## MnIrO4 (I41md)
Boltzmann equation in r²SCAN results
coherence fraction κC/(κP + κC) at 300 K from r2SCAN BTE calculations: 1.00 %
mean fractional phonon linewidth ⟨Γ/ω⟩ at T = 300 K from r²SCAN: 0.5 %

## Na2PtS2 (Cmc21)
Boltzmann equation in r²SCAN+rVV10 results
coherence fraction κC/(κP + κC) at 300 K from r2SCAN BTE calculations: 5.00 %
ratio of maximum to minimum directional lattice thermal conductivity at 300 K from the Boltzmann transport equation with the r2SCAN functional: 5.92
κ_lat along the lowest-conductivity axis (T = 300 K, BTE, r²SCAN): 1.21 W/(m K)
⟨Γ/ω⟩ (phonon BTE, r2SCAN, 300 K): 3.00 %
average κ_lat (r2SCAN+vdW, 300 K): 3.24 W/(m K)

## In2AlBi3 (I-4m2)
Boltzmann equation in r²SCAN+rVV10 results
coherence fraction κC/(κP + κC) at 300 K from r2SCAN BTE calculations: 1.27 %
r2SCAN+vdW average phonon linewidth-to-frequency ratio at 300 K: 1.0 %

## Sr2P2Se6 (P21/c)
Boltzmann equation in r²SCAN+rVV10 results
coherence fraction κC/(κP + κC) at 300 K from r2SCAN BTE calculations: 10.84 %
ratio of maximum to minimum directional lattice thermal conductivity at 300 K from the Boltzmann transport equation with the r2SCAN functional: 1.31
κ_lat along the lowest-conductivity axis (T = 300 K, BTE, r²SCAN): 1.20 W/(m K)
⟨Γ/ω⟩ (phonon BTE, r2SCAN, 300 K): 1.83 %
directionally averaged lattice thermal conductivity κL at 300 K from the r2SCAN phonon BTE: 1.34 W/(m K)

## RuAs4 (C2/m)
Boltzmann equation in r²SCAN results
coherence fraction κC/(κP + κC) at 300 K from r2SCAN BTE calculations: 0.18 %
⟨Γ/ω⟩ (phonon BTE, r2SCAN, 300 K): 0.28 %

## alpha-Si3N4
Boltzmann equation in r²SCAN results
coherence fraction κC/(κP + κC) at 300 K from r2SCAN BTE calculations: 0.37 %
ratio of maximum to minimum directional lattice thermal conductivity at 300 K from the Boltzmann transport equation with the r2SCAN functional: 1.31
κ_lat along the lowest-conductivity axis (T = 300 K, BTE, r²SCAN): 139.73 W/(m K)
⟨Γ/ω⟩ (phonon BTE, r2SCAN, 300 K): 0.17 %
avg. lattice thermal conductivity (LTC) at 300 K with the r2SCAN meta-GGA: 154.2 W/(m K)
measured: thermal conductivity 59 W/(m K) (300 K)

## alpha-Ga2O3 (R-3c)
Boltzmann equation in r²SCAN results
coherence fraction κC/(κP + κC) at 300 K from r2SCAN BTE calculations: 3.51 %
ratio of maximum to minimum directional lattice thermal conductivity at 300 K from the Boltzmann transport equation with the r2SCAN functional: 1.19
κ_lat along the lowest-conductivity axis (T = 300 K, BTE, r²SCAN): 14.19 W/(m K)
⟨Γ/ω⟩ (phonon BTE, r2SCAN, 300 K): 1.97 %
avg. lattice thermal conductivity (LTC) at 300 K with the r2SCAN meta-GGA: 15.1 W/(m K)
measured: Ga2O3 (β, C2/m): thermal conductivity 0.2 W/(cm K)

## InGeSe (R-3m)
Boltzmann equation in r²SCAN+rVV10 results
coherence fraction κC/(κP + κC) at 300 K from r2SCAN BTE calculations: 0.37 %
ratio of maximum to minimum directional lattice thermal conductivity at 300 K from the Boltzmann transport equation with the r2SCAN functional: 8.39
smallest principal value of the lattice thermal conductivity tensor at 300 K from r²SCAN with van der Waals interactions: 1.93 W/(m K)
r2SCAN+vdW average phonon linewidth-to-frequency ratio at 300 K: 0.6 %
directionally averaged lattice thermal conductivity κL at 300 K from the r2SCAN phonon BTE: 11.46 W/(m K)

## stannite CuZn2GaSe4 (I-42m)
Boltzmann equation in r²SCAN+rVV10 results
coherence fraction κC/(κP + κC) at 300 K from r2SCAN BTE calculations: 1.72 %
ratio of maximum to minimum directional lattice thermal conductivity at 300 K from the Boltzmann transport equation with the r2SCAN functional: 1.08
κ_lat along the lowest-conductivity axis (T = 300 K, BTE, r²SCAN): 10.02 W/(m K)
⟨Γ/ω⟩ (phonon BTE, r2SCAN, 300 K): 1.39 %
directionally averaged lattice thermal conductivity κL at 300 K from the r2SCAN phonon BTE: 10.30 W/(m K)

## Cu2InGaTe4 (I-4)
Boltzmann equation in r²SCAN results
coherence fraction κC/(κP + κC) at 300 K from r2SCAN BTE calculations: 1.00 %
κph anisotropy (most conductive over least conductive direction) at T = 300 K in r2SCAN: 1.03
κ_lat along the lowest-conductivity axis (T = 300 K, r²SCAN): 7.64 W/(m K)
mean fractional phonon linewidth ⟨Γ/ω⟩ at T = 300 K from r²SCAN: 1.2 %
directionally averaged lattice thermal conductivity κL at 300 K from the r2SCAN phonon BTE: 7.82 W/(m K)

## α-quartz BeF2 (P3121)
Boltzmann equation in r²SCAN results
coherence fraction κC/(κP + κC) at 300 K from r2SCAN BTE calculations: 16.26 %
ratio of maximum to minimum directional lattice thermal conductivity at 300 K from the Boltzmann transport equation with the r2SCAN functional: 1.51
κ_lat along the lowest-conductivity axis (T = 300 K, BTE, r²SCAN): 2.36 W/(m K)
⟨Γ/ω⟩ (phonon BTE, r2SCAN, 300 K): 3.98 %
avg. lattice thermal conductivity (LTC) at 300 K with the r2SCAN meta-GGA: 2.8 W/(m K)

## stannite CuZn2InS4 (I-42m)
Boltzmann equation in r²SCAN+rVV10 results
coherence fraction κC/(κP + κC) at 300 K from r2SCAN BTE calculations: 1.40 %
ratio of maximum to minimum directional lattice thermal conductivity at 300 K from the Boltzmann transport equation with the r2SCAN functional: 1.03
κ_lat along the lowest-conductivity axis (T = 300 K, BTE, r²SCAN): 13.98 W/(m K)
r2SCAN+vdW average phonon linewidth-to-frequency ratio at 300 K: 1.3 %
directionally averaged lattice thermal conductivity κL at 300 K from the r2SCAN phonon BTE: 14.24 W/(m K)

## Sr3Si2As4 (C2/c)
Boltzmann equation in r²SCAN+rVV10 results
coherence fraction κC/(κP + κC) at 300 K from r2SCAN BTE calculations: 6.00 %
ratio of maximum to minimum directional lattice thermal conductivity at 300 K from the Boltzmann transport equation with the r2SCAN functional: 1.42
κ_lat along the lowest-conductivity axis (T = 300 K, BTE, r²SCAN): 3.09 W/(m K)
⟨Γ/ω⟩ (phonon BTE, r2SCAN, 300 K): 1.00 %
directionally averaged lattice thermal conductivity κL at 300 K from the r2SCAN phonon BTE: 3.65 W/(m K)
average lattice thermal conductivity at 300 K for a grain size of 20 nm (r2SCAN+rVV10): 1.614 W/(m K)

## Ba2YGaTe5 (Cmc21)
Boltzmann equation in r²SCAN results
coherence fraction κC/(κP + κC) at 300 K from r2SCAN BTE calculations: 8.65 %
ratio of maximum to minimum directional lattice thermal conductivity at 300 K from the Boltzmann transport equation with the r2SCAN functional: 4.38
κ_lat along the lowest-conductivity axis (T = 300 K, BTE, r²SCAN): 0.51 W/(m K)
mean fractional phonon linewidth ⟨Γ/ω⟩ at T = 300 K from r²SCAN: 1.8 %
avg. lattice thermal conductivity (LTC) at 300 K with the r2SCAN meta-GGA: 1.17 W/(m K)

## MgCdS2 (P-4m2)
Boltzmann equation in r²SCAN+rVV10 results
coherence fraction κC/(κP + κC) at 300 K from r2SCAN BTE calculations: 0.71 %
ratio of maximum to minimum directional lattice thermal conductivity at 300 K from the Boltzmann transport equation with the r2SCAN functional: 1.38
κ_lat along the lowest-conductivity axis (T = 300 K, BTE, r²SCAN): 8.99 W/(m K)
⟨Γ/ω⟩ (phonon BTE, r2SCAN, 300 K): 1.42 %
average κ_lat (r2SCAN+vdW, 300 K): 11.3 W/(m K)

## ZnSc2O4 (Fd-3m)
Boltzmann equation in r²SCAN results
coherence fraction κC/(κP + κC) at 300 K from r2SCAN BTE calculations: 3.56 %
ratio of maximum to minimum directional lattice thermal conductivity at 300 K from the Boltzmann transport equation with the r2SCAN functional: 1.00
κ_lat along the lowest-conductivity axis (T = 300 K, BTE, r²SCAN): 15.26 W/(m K)
⟨Γ/ω⟩ (phonon BTE, r2SCAN, 300 K): 1.76 %
directionally averaged lattice thermal conductivity κL at 300 K from the r2SCAN phonon BTE: 15.26 W/(m K)
mean phonon thermal conductivity κph at 300 K and 20 nm grain size calculated with the r2SCAN functional: 4.64 W/(m K)